Calculated properties

Ca2Si5N8 in No. 9, (110)-oriented surface by r2SCAN meta-GGA → surface energy per unit area 1.86 J/m2
Si in P42/ncm by r2SCAN meta-GGA → heat of formation 0.06 eV per atom
Ru4ThAs10P2 in No. 12 by r2SCAN meta-GGA → net magnetic moment μ 0.00 Bohr magnetons per atom
cubic cadmium peroxide by r2SCAN meta-GGA → shear modulus 39 GPa, Young's modulus 107 GPa
InBiS in No. 12 by r2SCAN+rVV10 → shear modulus 10 GPa, Young's modulus 25 GPa
In2Se2S in No. 169 by r2SCAN+rVV10 → net magnetic moment μ 0.00 Bohr magnetons per atom
TiBa2RbO4F in No. 140 by HSE06 hybrid DFT → calculated smallest direct gap 5.34 eV
Tc3O8 in No. 51 by r2SCAN meta-GGA → maximum local magnetic moment 0.36 μ_B, μ0M 0.00 T, Fermi-level spin polarization magnitude 2 %
RhOs3SrB4 in No. 3, (100)-oriented surface by r2SCAN meta-GGA → surface energy per unit area 1.86 J/m2
B3 beryllium monosulfide by r2SCAN+rVV10 → calculated band gap 3.54 eV; vs expt.: band gap = 5.5 eV
SrGa2O4 in C2 by r2SCAN meta-GGA → V/N 14.6 A^3/atom; vs expt.: SrGa2O4 (P21/c): volume = 14.42 Å³/atom (diffraction)
Ga3InS5 in No. 4 by r2SCAN+rVV10 → net magnetic moment μ 0.00 Bohr magnetons per atom
LaPb4TlSe6 in No. 141, temperature: 600, bands: hse06, carriers: holes, doping: 19 by perturbation theory (r2SCAN) → high-frequency dielectric constant ε∞ used in the AMSET calculation 13.3
Ti5Zr3Bi8O28 in No. 1 by r2SCAN, on the structure from HSE06 → optical relative permittivity at the r²SCAN level 5.60
CsRb2Hf3Ge3TaO16 in No. 8, (001)-oriented surface by r2SCAN meta-GGA → surface energy per unit area 0.63 J/m2
cesium metatantalate in No. 148 by r2SCAN, from the elastic constants → polycrystalline longitudinal sound velocity 3.80 km s⁻¹, vt (polycrystal) 2.15 km s⁻¹, Debye temperature (TD) derived from the elastic tensor 251 K
bulk Janus 3R-molybdenum sulfoselenide by vdW-DF-cx → theoretical density 6.14 g/cm^3, energy relative to the most stable decomposition products 4 meV/atom
ThGd2CaAs4 in No. 166 by r2SCAN+rVV10 → maximum local magnetic moment 7.02 μ_B, μ0M 0.00 T, lowest energy among non-FM spin configurations, referenced to FM -2 meV per magnetic atom
ZnGe2Cl6 in P-31m by Meep, on r2SCAN with the gap of HSE06 → ER of the wire-grid polarizer (WGP) at 193 nm 46.1 dB, transmission of the wire grid at 193 nm 27 %
WCu4O5 in No. 82, (100)-oriented surface by r2SCAN+U → VBM depth below vacuum 4.96 eV
Cu3Se2S2 in No. 199 by r2SCAN meta-GGA → current spin polarization P (majority minus minority) 0.00 %, smallest principal value of the plasma frequency tensor 1.31 eV, maximum plasma frequency over all directions 1.31 eV, bulk resistivity times mean free path, ρ0λ 44.9 10⁻¹⁶ Ω m², ρ × λ (best axis) 44.9 10⁻¹⁶ Ω m², (ρλ)_max (worst axis) 44.9 10⁻¹⁶ Ω m²
InAu3O6 in No. 166, temperature: 900, bands: hse06, carriers: electrons, doping: 19 by strained cells' levels (r2SCAN, without spin-orbit coupling) → electron DP constant 1.2 eV
Ta2Au3Cu3Se8 in No. 160 by HSE06 hybrid DFT → V/N 26.2 A^3/atom
titanium(IV) oxide in No. 60 by r2SCANh, of the electrons alone, at long wavelengths → Δn 0.118, refractive index n 2.507; vs expt.: TiO2 (phase not stated): refractive index = 2.6 (at 1060 nm, 298 K); TiO2 (rutile, P42/mnm): size of the birefringence = 0.287 (mean value)